| formula | symmetry | system | theory | remark | result | lab value |
|---|---|---|---|---|---|---|
| monoclinic ordered LaTeBr0.5Cl0.5 | P21/c | 2/2 superlattice | PBE | - | theoretical Eg 0.80 eV | - |
| tetragonal Ti4CN | I-4m2 | - | PBEsol | - | enthalpy of formation -1.07 eV/atom | - |
| Zn2PBr | - | isolated sheet, bilayer, 180° twist, Br on top of P | PBE+D3(BJ) | doubtful | CBM depth below vacuum 4.12 eV | - |
| tetragonal Pt2NiPdSi2 | P-4m2 | 2/2 superlattice | WC | - | density of electronic states g(E) within roughly 0.4 eV on either side of the Fermi level 0.427 states/eV per atom | - |
| orthorhombic ordered Si0.5Ge0.5 | Pmma | 1/1 superlattice | PBEsol | - | theoretical density 3.903 g cm⁻³; average distance from each atom to its closest neighbor 2.375 Å; cell parameter a 6.459 Å; lattice constant b 3.919 Å; lattice parameter c 6.771 Å; mean Ge–neighbor distance (4 nearest neighbors) 2.431 Å | - |
| monoclinic ordered Ga0.75Al0.25P0.5Sb0.25As0.25 | Pm | 2/2 superlattice | PET-OMat-S (machine-learned potential) | - | ΘD (elastic) 341.3 K | - |
| MoNi3 | Pmmn | - | PBEsol | - | volume 11.4 A^3/atom | volume 11.90 Å³/atom (diffraction) |
| tetragonal CuIr | P4/mmm | 1/1 superlattice | PET-OMAD-S (machine-learned potential) | - | bulk modulus K 234 GPa | - |